First-principles data

PET-MAD-S 1.6 (machine-learned potential) predicts that Mg₃SbAs (Cmme) (at 1.5 GPa) has a V/N of 25.2 Å³ per atom.
DFT (PBE) predicts that Sc4Mn2Ni2Ge3 (Cmcm) has a V/N of 17.0 Å³ per atom.
DFT (PBEsol) predicts that Ag3Cu3Sn2 (Pmm2) (-1% biaxial strain in the (100) plane) has a V/N of 16.0 Å³ per atom.
PET-OMat-S (machine-learned potential) predicts that CrNbN₂ (P4/mmm) has a V/N of 10.1 Å³ per atom.
PET-OMat-S (machine-learned potential) gives TiWO₅ (Amm2) a V/N of 13.4 Å³ per atom.
DFT (LDA) gives GeSi₂N₄ (R3m) (at 10 GPa) a V/N of 8.4 Å³ per atom.
MACE-MPA-0 (machine-learned potential) predicts that RhCo₂ (P6̄m2) (+1% uniaxial strain along [0001]) has a V/N of 12.4 Å³ per atom.
DFT (PBEsol) gives MgCd₂HgTe₄ (Pm) (-1.5% uniaxial strain along [010]) a V/N of 33.9 Å³ per atom.
rigid-ion Morse (force field) predicts that GeSi₂O₆ (C222) (-0.8% biaxial strain in the (001) plane) has a V/N of 14.8 Å³ per atom.
rev-vdW-DF2 predicts that FeS (P4/nmm) has a V/N of 15.8 Å³ per atom. In the lab, it shows a volume of 16.98 Å³/atom (diffraction).
AM05 gives CdZnTe₂ (R3m) (-0.75% biaxial strain in the (0001) plane) a V/N of 31.0 Å³ per atom.
DFT (LDA) gives gamma-Ge₃N₄ a V/N of 9.7 Å³ per atom.
Tersoff (force field) gives Si3Ge5 (P-43m) a V/N of 21.6 Å³ per atom.
rigid-ion Morse (force field) predicts that layered α-LiAlO₂ (+0.5% uniaxial strain along [0001]) has a V/N of 8.0 Å³ per atom. Experimentally, unstrained LiAlO2 (P41212) has a volume of 10.52 Å³/atom (diffraction).
revTPSS gives InAlN2 (R3m) (-1.6% uniaxial strain along [0001]) a V/N of 13.0 Å³ per atom.
DFT (r2SCAN) predicts that WMoO₆ (Cmmm) (at 15 GPa) has a V/N of 13.9 Å³ per atom.
optB88-vdW predicts that Hf₂SSe₃ (P3m1) (-1.5% biaxial strain in the (0001) plane) has a V/N of 24.2 Å³ per atom.
DFT (PBE) gives TlTaO₄ (Cmc2₁) a V/N of 14.3 Å³ per atom.
rigid-ion Morse (force field) predicts that Sr₂TiSnO₆ (P4/mbm) has a V/N of 12.7 Å³ per atom.
DFT (PBEsol) predicts that CoAl₃ (P4/mmm) has a V/N of 13.9 Å³ per atom.
PET-OMAD-S (machine-learned potential) gives Cd₃STe₂ (I4̄m2) a V/N of 30.8 Å³ per atom.
PET-OMat-S (machine-learned potential) predicts that GaAlAsP (Cm) has a V/N of 22.2 Å³ per atom.
DFT (PBEsol) gives L11 AgSbTe₂ a V/N of 27.0 Å³ per atom. Experimentally, AgSbTe2 (P4/mmm) has a volume of 27.91 Å³/atom (293 K, diffraction).
PET-OMat-S (machine-learned potential) predicts that TiMo₆Al (Pm3̄) (-3% uniaxial strain along [111]) has a V/N of 15.5 Å³ per atom.
MACE-MPA-0 (machine-learned potential) gives ZnSnPAs (I2₁2₁2₁) a V/N of 24.7 Å³ per atom.
rev-vdW-DF2 predicts that Sc₂BiO₄I (P4/mmm) has a V/N of 19.2 Å³ per atom.
DFT (r2SCAN) predicts that Sn3Si3C2Ge4 (Pmm2) (-2% biaxial strain in the (100) plane) has a V/N of 19.6 Å³ per atom.
rev-vdW-DF2 gives AlBN₂ (Pmm2) a V/N of 11.7 Å³ per atom.
r2SCAN+D3(BJ) gives W₂MoS₆ (P3m1) (-1.5% biaxial strain in the (0001) plane) a V/N of 17.5 Å³ per atom.
MACE-MPA-0+D3(BJ) (machine-learned potential) gives rock-salt AgCl a V/N of 21.1 Å³ per atom. Measurements on AgCl (Fm-3m) find a volume of 21.33 Å³/atom (diffraction).
MACE-MPA-0 (machine-learned potential) predicts that orthorhombic BaI2 (Pnma) (+4.5% biaxial strain in the (001) plane) has a V/N of 46.7 Å³ per atom. Experimentally, unstrained BaI2 (Pnma) has a volume of 42.18 Å³/atom (diffraction).
DFT (PBEsol) gives Co3NiSi8 (Cmmm) (at 15 GPa) a V/N of 11.7 Å³ per atom.